DFT results

Task: estimate the rVV10 result for Hg5SSe2Te2 (R3m).
Answer: average volume per atom 32.8 Å³ per atom

Q: What does PBEsol give for TiIr (Cmmm) (+1.5% biaxial strain in the (001) plane)?
A: The average volume per atom is 14.9 Å³ per atom.
When unstrained TiIr (P4/mmm) is measured, the volume is 15.21 Å³/atom (diffraction).

Task: estimate the HSE06 result for Pb6S2Te3Se (Cm).
Answer: average volume per atom 31.0 Å³ per atom

Task: estimate the LDA result for BN (Fmm2).
Answer: average volume per atom 8.7 Å³ per atom
When BN (F-43m) is measured, the volume is 5.91 Å³/atom (diffraction).